* Sc2Te3 in R-3, #148: LDA (VWN) computed E_gap 0.24 eV
* AuCuHgSe4Si in I-4, #82: HSE06 computed E_gap 0.58 eV
* In4NiPd in P4/mmm, #123: PBEsol computed E_gap 0.00 eV
* Al3As2Sb in I-4m2, #119, -1.5% (001) biaxial strain: r²SCAN computed E_gap 1.36 eV
* Zr2CuAs4 in P-4m2, +1.5% biaxial strain in the (001) plane: HISS computed E_gap 0.00 eV
* Ir2ScTi in Cmmm, #65, at the lattice parameters of ScHfIr2: PBEsol computed E_gap 0.00 eV
* Ba6S8Sn in Fm-3m, #225: HSE06 computed E_gap 1.91 eV
* β-W, +0.5% uniaxial strain parallel to [110]: HSEsol+SOC computed E_gap 0.00 eV [observed: unstrained W (β, Pm-3n): band gap = 0 eV (a metal, no gap)]
* CsIO3 in R3m, #160, at the lattice parameters of RbIO3: PBEsol (remark: doubtful: two programs disagree under PBEsol) computed E_gap 2.26 eV [observed: unstrained CsIO3 (R3m): band gap = 4.2 eV (powder)]
* HgMgSe2 in P3m1, #156, at the lattice parameters of MgHgS2: WC computed E_gap 0.51 eV
* CuSi2Y3Zn3 in P-62m, #189: HSE06 computed E_gap 0.00 eV
* AlN3Sc2 in Immm, #71: HSEsol computed E_gap 1.47 eV
* ScTeSe in Cm: HSE06 computed E_gap 0.00 eV
* GaInP2 in C2/m, #12: PBEsol computed E_gap 0.43 eV [observed: GaInP2 (phase not stated): band gap = 1.8 eV]
* kesterite Cu2GeTe4Zn: HISS+SOC computed E_gap 0.78 eV
* FPS3Se2 in P1, #1: HSE06+D3(BJ) computed E_gap 1.73 eV